diamond cubic Si in Fd-3m; r2SCAN+rVV10; cell volume per atom 20.1 Å^3/atom; vs lab value: volume 20.02 Å³/atom (diffraction)